CaMn(HAsO4)2·2H2O in P-1, triclinic / r2SCAN+U+rVV10 / E_vac − E_CBM (monolayer): 2.21 eV / layer thickness between outermost atomic planes: 7.66 angstrom / interlayer spacing in the crystal: 7.45 angstrom / shortest interatomic distance between layers: 1.56 angstrom
CaTi2O5 in Pbam, orthorhombic, H_i, defect formation energy minimized over growth conditions / r2SCAN with HSE06 band edges / formation energy at the VBM for charge state +1: -1.93 eV / formation energy at the VBM for charge state 0: 1.76 eV / formation energy at the VBM for charge state -1: 5.55 eV
AgIr(SO4)2 in C2/m, monoclinic, Cd_Ag / r2SCAN with HSE06 band edges (remark: further charges may be stable) / FWHM at 300 K of the luminescence from hole capture by a centre of charge 0: 0.68 eV
Ag3Sb in Pmm2, orthorhombic, (010) face, AgSb-terminated, with 2 Ag beneath / r2SCAN / work function Φ: 4.36 eV
Fe5O7 in C2/m, (10-1) surface, ending in FeO over O / r2SCAN / work function Φ: 5.78 eV
CuInSiTe4 in I-4, tetragonal, (001) face, terminated by half a plane of Te, with Si beneath, from the bulk band edges / HSE06 / ionization potential: 5.56 eV
tungstia in P2_1/c, monoclinic, (010) face, W-terminated, with O beneath / r2SCAN / surface energy per unit area: 0.88 J/m^2
hafnium(IV) sulfide in R-3m, rhombohedral / HSE06 / calculated 1L band gap: 2.13 eV
Ca6HfO8 in Fm-3m / r2SCAN with HSE06 band edges / p-type pinning energy E_pin(p) − E_VBM: 1.70 eV / n-type Fermi-level limit below the conduction band edge: 0.25 eV
rock-salt scandium monosulphide in Fm-3m, cubic, (111) face, terminated by half a plane of S, with Sc beneath / r2SCAN / surface energy per unit area: 1.28 J/m^2
strontium indium oxide in Pnma, orthorhombic, V_Sr / HSE06 / E(0/−2) - E_VBM: 1.23 eV / E_CBM - E(0/−2): 2.25 eV
ramsdellite-type titanium(IV) oxide, (101) face, O-terminated, with TiO beneath, from the bulk band edges / HSE06 / ionization potential: 8.74 eV; vs experimental value: TiO2 (I41/amd): ionisation energy = 8.07 eV ((101) face, photoelectron spectroscopy)
beta-gadolinium molybdate in P-42_1m, tetragonal, (101) face, O-terminated, with O and O beneath, from the bulk band edges / HSE06 / ionization potential: 8.43 eV
cubic Sc2O3 in Ia-3, Al on Sc's site, site 8a at 0 0 0 / r2SCAN with HSE06 band edges / 300 K emission peak width (FWHM) for capture of a CBM electron by the +1 charge state: 0.68 eV
Sr3O(CO4) in I4/mcm, tetragonal, V_Sr, Wyckoff site 8h, x = 0.18, y = 0.68, z = 0, growth conditions giving the lowest defect formation energy / r2SCAN with HSE06 band edges (remark: further charges may be stable) / formation energy at the VBM for charge state +2: 1.22 eV / formation energy at the VBM for charge state +1: 2.01 eV / formation energy at the VBM for charge state 0: 2.84 eV / formation energy at the VBM for charge state -1: 3.65 eV / formation energy at the VBM for charge state -2: 4.91 eV
aluminium nitride, Ti_Al-Ge_Al complex / r2SCAN / lowest calculated energy vs. the NN pair (charge +2, separation 4.37 Å): -0.20 eV
Ca4Bi2O in I4/mmm, tetragonal, neutral V_O, O-rich chemical potentials / r2SCAN+rVV10 / defect formation enthalpy ΔHf: 6.69 eV
β-gallium sesquioxide in C2/m, monoclinic, Zn_Ga-Cl_O complex / r2SCAN / Eb (positive = bound) for Cl_O[+1] + Zn_Ga[0] → (Cl_O–Zn_Ga)[+1]: 0.58 eV / Eb (positive = bound) for Cl_O[+1] + Zn_Ga[−1] → (Cl_O–Zn_Ga)[0]: 1.02 eV
bixbyite diindium trioxide in Ia-3, cubic, H_i-Zr_In complex / HSE06 / net spin magnetic moment ms at defect charge +2: 0 μB
SnGeS3 in P2_1/c, monoclinic, N_S, atomic position 4e: 0.05, 0.68, 0.92 / HSE06 (remark: further charges may be stable) / acceptor ionization energy (0/−1): 0.09 eV / E_CBM - E(0/−1): 2.08 eV
rock-salt yttrium monosulphide, (111) face, Y-terminated, with S beneath / r2SCAN / work function Φ: 3.85 eV
monoclinic sodium hexafluoroscandate, (001) face, NaF-terminated, with F beneath, from the bulk band edges / r2SCAN / ionization potential: 8.16 eV
Sr2TaN3 in C2/c, interstitial Ta / r2SCAN with HSE06 band edges / 300 K emission peak width (FWHM) for capture of a CBM electron by the +5 charge state: 0.43 eV
zinc-blende boron nitride, interstitial Cr (Cr_i) diffusion, 2+ charge state, unpaired electrons: 2 / HSE06 / migration energy (Em) for three-dimensional transport: 2.33 eV